First-principles data

Q: What does PBEsol give for indium monotelluride-I (uniaxial strain ε = +1.6% along [001])?
A: The volume is 30.7 Å³ per atom.
Experimentally, unstrained InTe (Fm-3m) has a volume of 29.22 Å³/atom (diffraction).